DFT results

Calculations on orthorhombic W2MoVS8 in Pmm2, orthorhombic with PBE+D3(BJ) yield a N(E) within ~0.4 eV of E_F of 0.235 states/eV per atom.
With r2SCAN, we obtain for orthorhombic Mg2NiCd2Zn in F222, orthorhombic (under uniaxial strain of +1% in the [100] direction) a N(E) within ~0.4 eV of E_F of 0.288 states/eV per atom, an elastic strain energy of 0.197 meV per atom and a uniaxial stress (tension positive) of 0.581 GPa.
With PBEsol, we obtain for CdCoO2 in Pmmm a N(E) within ~0.4 eV of E_F of 0.903 states/eV per atom and a largest atomic spin magnetic moment of 2.422 μ_B.
Calculations on CuZn2O3 in P3m1 with LAK yield a N(E) within ~0.4 eV of E_F of 0.436 states/eV per atom.
Calculations on σ-Ta2Al (pressure: 5 GPa) with revTPSS yield a N(E) within ~0.4 eV of E_F of 0.612 states/eV per atom.
With PBE+rVV10L, we obtain for rhombohedral Al4Zr3C6 in R-3m, rhombohedral a N(E) within ~0.4 eV of E_F of 0.156 states/eV per atom.
With MS2, we obtain for hexagonal Mn5Si3 a N(E) within ~0.4 eV of E_F of 0.528 states/eV per atom, a DOS spin polarization near E_F of -12.24 % and a largest atomic spin magnetic moment of 3.124 μ_B. In the lab, Mn5Si3 (P63/mcm) shows an ordered moment of 2.3 μB (for Mn, the largest of the sites' moments).
Calculations on tetragonal Ni2AuSn in P4/mmm, tetragonal with r2SCAN yield a N(E) within ~0.4 eV of E_F of 0.562 states/eV per atom.
With PBE+D3(BJ), we obtain for trigonal ordered Ta0.5Nb0.5S0.5Se1.5 in P3m1, trigonal (under biaxial strain of +1.5% in the (0001) plane) (remark: doubtful) a N(E) within ~0.4 eV of E_F of 0.688 states/eV per atom.
Calculations on orthorhombic Hf2ZrNbO8 in Pmm2, orthorhombic with PBE+U (remark: doubtful) yield a N(E) within ~0.4 eV of E_F of 0.257 states/eV per atom.
Calculations on IrPtCu2Al8 in C222 with PBE yield a N(E) within ~0.4 eV of E_F of 0.395 states/eV per atom.
With PBE, we obtain for C14 TiCr2 in P63/mmc, hexagonal a N(E) within ~0.4 eV of E_F of 0.780 states/eV per atom.
With LAK, we obtain for monoclinic ordered Sn0.375Si0.625 in Cm, monoclinic (under uniaxial strain of -1.2% in the [100] direction) (remark: doubtful) a N(E) within ~0.4 eV of E_F of 0.070 states/eV per atom.
With LDA, we obtain for orthorhombic PbRuO4 in Cmmm, orthorhombic (pressure: 4 GPa) a N(E) within ~0.4 eV of E_F of 0.593 states/eV per atom and a largest atomic spin magnetic moment of 0.859 μ_B.
With SCAN, we obtain for tetragonal Co3Ru2Si10 in I4/mmm, tetragonal a N(E) within ~0.4 eV of E_F of 0.381 states/eV per atom.
Calculations on monoclinic TaNb2P3 in P2/m, monoclinic with r2SCAN+rVV10 yield a N(E) within ~0.4 eV of E_F of 0.624 states/eV per atom.
With WC, we obtain for Zr5Ge3 in P63/mcm (+2% uniaxial strain along [0001]) a N(E) within ~0.4 eV of E_F of 0.548 states/eV per atom.
Calculations on rhombohedral NbSi6C5Ge2 in R3m, rhombohedral with r2SCAN yield a N(E) within ~0.4 eV of E_F of 0.289 states/eV per atom.
Calculations on rhombohedral LaFeS3 in R3m, rhombohedral with PBE yield a N(E) within ~0.4 eV of E_F of 0.582 states/eV per atom and a largest atomic spin magnetic moment of 2.770 μ_B.
With PBEsol, we obtain for orthorhombic InAg3O2 in Cmme, orthorhombic a N(E) within ~0.4 eV of E_F of 0.143 states/eV per atom.
With LDA+U, we obtain for tetragonal Sn5Cd3O8 in P4mm, tetragonal a N(E) within ~0.4 eV of E_F of 0.308 states/eV per atom.
With SCAN, we obtain for TiTaSi in Pnma a N(E) within ~0.4 eV of E_F of 0.534 states/eV per atom.
Calculations on tetragonal Pb2SnHgTe4 in P4/mmm, tetragonal with r2SCAN yield a N(E) within ~0.4 eV of E_F of 0.233 states/eV per atom.
With PBE, we obtain for hexagonal Hf3Al3C5 in P63/mmc, hexagonal (under biaxial strain of +1% in the (0001) plane) a N(E) within ~0.4 eV of E_F of 0.085 states/eV per atom, an elastic strain energy of 3.638 meV per atom and a half-trace of the in-plane stress tensor (compression negative) of 4.824 GPa.
With LDA, we obtain for Ti4FeS8 in C2/m (at 5 GPa) a N(E) within ~0.4 eV of E_F of 0.486 states/eV per atom.
With r2SCAN, we obtain for rhombohedral LaNi3 in R-3m, rhombohedral (under biaxial strain of +1% in the (0001) plane) (remark: doubtful) a N(E) within ~0.4 eV of E_F of 0.776 states/eV per atom.
With revPBE, we obtain for cubic VS2 (vanadium disulfide) in Pa-3, cubic (under biaxial strain of +2% in the (001) plane) (remark: doubtful) a N(E) within ~0.4 eV of E_F of 0.932 states/eV per atom and a DOS spin polarization near E_F of 47.98 %.
Calculations on orthorhombic Ru5Rh in Pmm2, orthorhombic (under biaxial strain of +1% in the (001) plane) with PBE yield a N(E) within ~0.4 eV of E_F of 0.949 states/eV per atom, an elastic strain energy of 5.473 meV per atom and a half-trace of the in-plane stress tensor (compression negative) of 6.159 GPa.
With PBEsol, we obtain for monoclinic ordered TiTa0.5Nb0.5O4 in Pm, monoclinic (under biaxial strain of +2.4% in the (100) plane) (remark: doubtful) a N(E) within ~0.4 eV of E_F of 0.509 states/eV per atom.
With PBEsol, we obtain for PbGeSi in P3m1 (on the lattice of SnGeSi) a N(E) within ~0.4 eV of E_F of 0.186 states/eV per atom.
With LDA, we obtain for orthorhombic VCo2NiSi2 in Pmc21, orthorhombic (under biaxial strain of +0.8% in the (001) plane) a N(E) within ~0.4 eV of E_F of 0.972 states/eV per atom, a DOS spin polarization near E_F of 13.86 % and a largest atomic spin magnetic moment of 0.992 μ_B.
With LDA, we obtain for orthorhombic CaCeCuO4 in Aem2, orthorhombic a N(E) within ~0.4 eV of E_F of 0.358 states/eV per atom.